{"formula": "Hg7O3Cl2", "sg": "Pbcm", "xc": "AM05", "calculated minimum vertical band gap [eV]": 1.113}
{"formula": "LaO3Sc", "sg": "R-3c, #167", "xc": "DFT-HSE06", "calculated minimum vertical band gap [eV]": 5.840, "experimental value": "LaO3Sc (Pnma): band gap = 6.0 eV (onset of optical conductivity)"}